First-principles data

Within HSE06+BSE, tetragonal HfThBr8 [I-4m2, tetragonal] (constrained to the HfThCl8 lattice) (remark: doubtful) is found to have a binding energy of the lowest zero-momentum exciton of 0.475 eV and a n_BSE(589 nm) of 2.478. orthorhombic Al2O3 (aluminum(III) oxide) [Cmc21, orthorhombic] ((001) biaxial strain, ε = +1%) was studied in HSE06+BSE, where its binding energy of the lowest zero-momentum exciton equals 0.936 eV, its E_opt (first bright exciton) equals 4.982 eV and its n_BSE(589 nm) equals 1.649. When unstrained Al2O3 (R-3c) is measured, the exciton binding is 0.13 eV (from a model of the critical points, by vacuum ultraviolet spectroscopy). When unstrained Al2O3 (phase not stated) is measured, the refractive index is 1.761 (at 589 nm). RbCsMgBr4 [I4mm] was studied in HSE06+BSE, where its binding energy of the lowest zero-momentum exciton equals 0.689 eV, its E_opt (first bright exciton) equals 4.460 eV and its n_BSE(589 nm) equals 1.885. Within HSE06+BSE, rhombohedral NaZnCl3 [R-3, rhombohedral] (constrained to the NaMnCl3 lattice) is found to have a binding energy of the lowest zero-momentum exciton of 1.198 eV, an E_opt (first bright exciton) of 4.480 eV and a n_BSE(589 nm) of 1.886. tetragonal RbAuC2 [P4/mmm, tetragonal] was studied in HSE06+BSE, where its binding energy of the lowest zero-momentum exciton equals 0.925 eV and its E_opt (first bright exciton) equals 2.531 eV. monoclinic LiO (dilithium peroxide) [C2/m, monoclinic] (uniaxial strain ∥ [010]: -3.6%, transverse dimensions constant) was studied in HSE06+BSE, where its binding energy of the lowest zero-momentum exciton equals 2.725 eV and its E_opt (first bright exciton) equals 4.248 eV. Within HSE06+BSE, rhombohedral Ca2ScNbO6 [R-3, rhombohedral] (constrained to the Sr2ScNbO6 lattice) is found to have a binding energy of the lowest zero-momentum exciton of 0.872 eV, an E_opt (first bright exciton) of 4.154 eV and a n_BSE(589 nm) of 2.208. Sr3Sc2O6 [I4/mmm] (-1.2% biaxial strain in the (001) plane) was studied in HSE06+BSE, where its binding energy of the lowest zero-momentum exciton equals 0.718 eV and its n_BSE(589 nm) equals 1.978.